Simulation summary

At the rigid-ion Morse (force field) level, NiO (R-3m) (uniaxial strain ε = +3% along [11-20]) shows an atomic volume of 9.3 Å³ per atom. In the lab, unstrained NiO (Fm-3m) shows a volume of 9.08 Å³/atom (diffraction).
At the SevenNet-0 (machine-learned potential) level, InSc4N5 (R3m) shows an atomic volume of 14.9 Å³ per atom.
At the PET-OMat-S (machine-learned potential) level, rock-salt BaSe (uniaxial strain ε = +3.6% along [111]) shows an atomic volume of 37.9 Å³ per atom. Experiment gives unstrained BaSe (Fm-3m) a volume of 35.94 Å³/atom (diffraction).
According to PET-OMat-S (machine-learned potential), TaMnNiAl (F-43m) has an atomic volume of 13.4 Å³ per atom.
According to SevenNet-l3i5 (machine-learned potential), Hf3ZrO8 (Pmm2) (uniaxial strain ε = +1% along [010]) has an atomic volume of 11.4 Å³ per atom.
At the PET-MAD-S 1.6 (machine-learned potential) level, PtPdSi2 (P21/m) shows an atomic volume of 15.0 Å³ per atom.
At the DFT (PBE) level, SmHfSi (I4/mmm) (under an applied pressure of 2 GPa) shows an atomic volume of 23.2 Å³ per atom.
According to DFT (PBEsol), CuO (P6_3/mmc) has an atomic volume of 12.4 Å³ per atom. In experiments on CuO (C2/c), the volume is 9.85 Å³/atom (diffraction).